Calculated properties

(110)-oriented AgHfZn surface (space group #107), film 10.8 angstroms in thickness | HSE06 | calculated electronic band gap 0.00 eV
Y4CoAg (space group C2/c) | vdW-DF-C09 | calculated electronic band gap 0.00 eV
FeCr2S4 (iron chromium sulfide) (space group #12), (001) slab, film 15.3 angstroms in thickness | HSE06 | calculated electronic band gap 0.00 eV
(11-20)-oriented BaPtTe surface (space group #194), film 9.2 angstroms in thickness | HSE06 | calculated electronic band gap 0.30 eV
(110)-oriented GeMoSi surface (space group #123), film 9.2 angstroms in thickness | HSE06 | calculated electronic band gap 0.00 eV
high-temperature hexagonal barium monoaluminate | PBEsol | calculated electronic band gap 3.95 eV; vs expt.: BaAl2O4 (P63): optical gap = 6.5 eV (roughly, at 10 K, by ultraviolet excitation spectroscopy, on a powder)
CuPt2 (space group #166) | HSE06 | calculated electronic band gap 0.00 eV
AtCaF (space group #129), 2D sheet, thickness of 3 layers | HSEsol | calculated electronic band gap 3.85 eV